Simulation summary

PBE+D3(BJ) gives a sheet of MoReSe4 (Pmma) (1L) a mean density of states in a window of roughly ±0.2 eV centred on E_F of 0.429 states/eV per atom. GGA-PBEsol predicts that a (010) slab of Al3InN4 (Cm) (slab thickness = 6.4 Å) has an IP of 5.65 eV. GGA-PBEsol predicts that a (100) slab of Al5P4As (Imm2) (slab thickness = 5.8 Å) has an electron affinity (EA) of 5.23 eV. r2SCAN meta-GGA predicts that a (010) slab of Ga2AsP (Cm) (slab thickness = 17.6 Å) has an IP of 5.27 eV. DFT-LDA gives a sheet of O1-CoO2 (P-3m1) (2 layers) a net magnetization of 0.28 μB/atom. r2SCAN meta-GGA predicts that a Ga substitutional on Al (Ga_Al) in MgAlB4 (Immm) (substituted fraction x = 1/4) has an a of 3.048 Å, a b of 5.256 Å, a lattice constant c of 6.710 Å, a mean dopant–neighbour distance over the 12 closest atoms of 2.450 Å and a relative change in mean atomic volume of 1.202 %. Measurements on undoped Si (diamond, Fd-3m) find a band gap of 1.11 eV (298 K). GGA-PBE gives a neutral Si self-interstitial (Si_i) in Si (R-3m) (biaxially strained by +1% in the (111) plane, cell of 32 atoms) a calculated largest energy gap near the Fermi level of 0.327 eV and a calculated HOMO-LUMO gap of 0.000 eV. When InSe (layered, R3m) is measured, the electron affinity is 4.45 eV (few layers). rVV10 gives a sheet of β-InSe (P6_3/mmc) (3-layer stack) an electron affinity (EA) of 5.11 eV. DFT-LDA predicts that Sn6Ge8Si5C (Pm) has a ΔE_mix vs. R3m Sn3Ge4Si3 and R3m Sn3Ge4C3 of 11.08 meV atom⁻¹. PBE+D3(BJ) gives a sheet of In2SbBi (P4mm) (1 layer) a vacuum work function of 4.64 eV. GGA-PBE gives a (311) slab of antifluorite Li2Te (Fm-3m) (slab thickness = 11.8 Å) an IP of 4.62 eV. r2SCAN meta-GGA predicts that a (010) slab of Hf2ZrWC4 (C2/m) (slab thickness = 8.0 Å) has a mean density of states in a window of roughly ±0.2 eV centred on E_F of 0.288 states/eV per atom. r2SCAN meta-GGA gives a Ga substitutional on Si (Ga_Si) in TiGeSi (F222) (substituted fraction x = 1/12) a substitutional energy of 0.22 eV. GGA-PBEsol gives a (001) slab of Cr3S4-type Co3Se4 (slab thickness = 10.6 Å) a surface energy γ of 1.28 J/m2. GGA-PBE predicts that a neutral Sn vacancy defect (Vac_Sn) (next to 3 Ca and 6 Cd) in CaCdSn (P31m) (27-atom supercell, referenced to the pure elements) (remark: doubtful: it includes the strain energy of another functional's geometry) has a formation energy of 0.72 eV. Experimentally, MgO (NaCl type, Fm-3m) has a surface energy of 1.15 J/m² ((100) face). AM05 gives a (100) slab of MgO (P4_2/mnm) (slab thickness = 5.6 Å) (remark: doubtful: it includes the strain energy of another functional's geometry) a surface energy γ of 0.85 J/m2. MACE-MPA-0 (machine-learned potential) predicts that Ni2GeSi (P2_1/m) has a bulk modulus K of 150 GPa. PBE+D3(BJ) predicts that WMo3S5Se3 (Pm) has a mean nearest-neighbour (NN) distance of molybdenum for a coordination number of 6 of 2.450 Å. GGA-PBEsol gives Nb2Mo3W (P3m1) (remark: doubtful: it includes the strain energy of another functional's geometry) a ΔE_mix vs. P-3m1 NbMo2 and P-3m1 NbW2 of -0.307 meV atom⁻¹. SevenNet-0 (machine-learned potential) gives Ni2ZnGa (P4/mmm) (remark: doubtful: it relaxed to a cell whose proportions differ from the given one's by over 8%) a formation energy from the elements of -0.32 eV/atom. PBE+D3(BJ) predicts that a sheet of CaCdBr4 (C2/m) (2-layer stack) has an IP of 7.34 eV. HSEsol predicts that a neutral O vacancy defect (Vac_O) (next to 3 Mg and 3 Zn) in Mg3Zn2O5 (C2/m) (cell size N_atoms = 30) has a calculated largest energy gap near the Fermi level of 3.388 eV and a calculated HOMO-LUMO gap of 3.388 eV. GGA-PBE gives FeSb (P6_3/mmc) a cell volume per atom of 17.5 Å^3/atom. vdW-DF-cx gives LiPd2Sn (Fm-3m) a mean density of states in a window of roughly ±0.4 eV centred on E_F of 0.407 states/eV per atom. r2SCAN meta-GGA predicts that a neutral Se vacancy defect (Vac_Se) in a sheet of ZrSnS2Se2 (36-atom supercell, referenced to the pure elements) (remark: doubtful: it includes the strain energy of another functional's geometry) has a formation energy of 1.00 eV. rSCAN predicts that a neutral Ge vacancy (site 2 of 2) in a sheet of GeAsSe (24-atom cell) has an IP of 5.38 eV. WC predicts that a (100) slab of theta-Al2O3 (slab thickness = 11.6 Å) has an IP of 7.07 eV. GGA-PBEsol gives a neutral Nb vacancy defect (Vac_Nb) in TaNbCo4 (F-43m) (cell size N_atoms = 24) a mean density of states in a window of roughly ±0.4 eV centred on E_F of 1.430 states/eV per atom and a spin polarization near the Fermi level of -11.03 %. GGA-PBEsol predicts that the (110) surface of NbW4 (I4/mmm) (6.7 Å film) has a mean density of states in a window of roughly ±0.2 eV centred on E_F of 0.967 states/eV per atom. GGA-PBEsol gives ScZnAlO4 (R3m) a calculated VBM–CBM gap of 2.45 eV. r2SCAN meta-GGA gives a C substitutional on N (C_N) in δ′-Ti2N (25% C doping) a mean density of states in a window of roughly ±0.4 eV centred on E_F of 0.462 states/eV per atom. GGA-PBE gives PdNiGeSi (Pmn21) a cell volume per atom of 14.5 Å^3/atom.